Computed values

HSE06 predicts that Ga at the Ge position (Ga_Ge) (site 2 of 2) in ordered GeZr0.5Ti0.5O3 in R3m (1 out of 6) has a lattice constant a of 5.631 Å, a lattice constant c of 14.45 Å and a change in volume per atom of 0.153 %. r²SCAN gives AuCoO2 in P63/mmc a lattice constant a of 2.882 Å and a lattice constant c of 12.18 Å. r²SCAN gives MoSn5 in I4/mcm a lattice constant a of 7.181 Å and a lattice constant c of 11.05 Å. r²SCAN+D3(BJ) predicts that ZrSeTe in Cm has a lattice constant a of 14.72 Å, a lattice constant b of 3.882 Å, a lattice constant c of 13.48 Å, a density of 5.778 g/cm³, a mean distance to the nearest neighbour of 2.746 Å and a β of the conventional cell of 117.3 °. r²SCAN gives wurtzite-stannite Ag2HgSnS4 a lattice constant a of 8.067 Å, a lattice constant b of 7.221 Å and a lattice constant c of 6.795 Å. r²SCAN predicts that Ag at the Cd position (Ag_Cd) (site 1 of 3) in ordered CdS0.6Se0.4 in C2 (1 out of 15) has a lattice constant a of 13.32 Å, a lattice constant b of 5.939 Å, a lattice constant c of 9.445 Å, a mean distance from the doped site to its 4 nearest neighbours of 2.571 Å and a change in volume per atom of -0.607 %. Experiment gives ThC (Fm-3m) a = 5.346 Å (fcc) and a density of 10.62 g/cm³ (B1). r²SCAN gives rock-salt thorium monocarbide a lattice constant a of 5.363 Å, a density of 10.51 g/cm³, a mean distance to the nearest neighbour of 2.681 Å and a shortest distance between two atoms of 2.681 Å. r²SCAN predicts that Zr at the Ta position (Zr_Ta) (site 2 of 4) in Ta4V5WC5 in P3m1 (8.33% Zr substitution) has a lattice constant a of 3.016 Å, a lattice constant c of 23.45 Å, a mean distance from the doped site to its 3 nearest neighbours of 2.243 Å and a change in volume per atom of 0.722 %. r²SCAN predicts that Tl at the Pb position (Tl_Pb) (site 2 of 2) in Pb6S5 in C2/m (1 out of 18) (remark: doubtful: the cells may differ in a second way, such as a distortion that only some of them made, so their differences needn't come from the stated change) has a lattice constant a of 7.227 Å, a lattice constant b of 12.53 Å, a lattice constant c of 7.311 Å, a mean distance from the doped site to its 5 nearest neighbours of 3.129 Å and a change in volume per atom of 1.440 %. As measured, CeIr2Ge2 (P4/nmm) has a = 4.24, c = 10.09 Å (diffraction). PBEsol predicts that CeIr2Ge2 in P4/nmm has a lattice constant a of 4.205 Å, a lattice constant c of 10.06 Å, a density of 12.51 g/cm³, a mean distance to the nearest neighbour of 2.595 Å and a shortest distance between two atoms of 2.412 Å. r²SCAN predicts that S at the Te position (S_Te) in Hf5Te4 in I4/m (1 out of 12) has a lattice constant a of 10.71 Å, a lattice constant c of 3.738 Å, a mean distance from the doped site to its 6 nearest neighbours of 2.697 Å and a change in volume per atom of -1.589 %. r²SCAN gives AgIn3As2Se2 in P-4m2 a lattice constant a of 4.289 Å and a lattice constant c of 12.32 Å.